DFT results

olivine-type Mg2SnS4 by DFT-r2SCAN (remark: without LO-TO splitting) → highest zone-center phonon frequency 398 cm-1; vs lab value: highest zone-centre phonon 400 cm⁻¹ (Raman)
CaMgN2H2 in P3m1, #156 by r²SCAN, of the electrons alone, at long wavelengths → refractive index 2.017, birefringence 0.163
tetragonal cesium silver bismuth bromide by DFT-HSE06 → theoretical band gap 2.18 eV; vs lab value: band gap 1.97 eV (tetragonal double perovskite, 25 K, optical absorption)
Zn(OH)Br in P212121, #19 by r²SCAN+rVV10 → theoretical least direct gap 3.81 eV